Calculated properties

* GaRu2Mn (space group R-3m, #166): hybrid DFT (HSE06) volume 13.4 Å³/atom
* GaCu2Pt3 (space group P2/m, #10): DFT (PBEsol) volume 13.6 Å³/atom
* GaTi4GeN2 (space group P-6m2, #187): PET-OMat-S (machine-learned potential) volume 13.1 Å³/atom
* AlMn2B2 MAB phase: DFT (PBEsol) volume 8.8 Å³/atom [experiment: volume 9.35 Å³/atom (diffraction)]
* GaZrSc2C (space group P4/mmm, #123): DFT (r2SCAN) volume 17.8 Å³/atom
* Rb2K2SrCa3Sb4 (space group Fmm2): PET-OMat-S (machine-learned potential) volume 41.9 Å³/atom
* ZrHfCa2O6 (space group C2/m, #12): optB88-vdW volume 12.7 Å³/atom
* B2Al2NP3 (space group C2, #5): HISS volume 13.1 Å³/atom
* LiCsGeF6 (space group P312, #149): PBEsol+D3(BJ) volume 16.4 Å³/atom
* GaYCO (space group R-3m, #166): HSE12 volume 13.5 Å³/atom
* ordered In0.5Al0.5Sb (space group R3m, #160): DFT (PBEsol) volume 31.7 Å³/atom
* Ta5Co (space group P4/mmm): r2SCAN+rVV10 volume 16.5 Å³/atom